Experimentally, TiN (Fm-3m) has a volume of 9.51 Å³/atom (diffraction). PBEsol predicts that osbornite (TiN) has a volume per atom of 9.3 Å³ per atom.
In experiments on unstrained TiO2 (anatase, I41/amd), the smallest direct gap is 3.98 eV (experiment quoted from earlier work). PBEsol predicts that TiO2(B) (C2/m) (+1.2% biaxial strain in the (010) plane) has a calculated min. direct gap of 2.946 eV.
PET-OMAD-S (machine-learned potential) predicts that cubic Cd2LiGe (F-43m) has a volume per atom of 19.1 Å³ per atom.
GW (G0W0 from PBE) gives cubic perovskite PbTiO3 (started as Pm-3m) a calculated min. direct gap of 2.842 eV.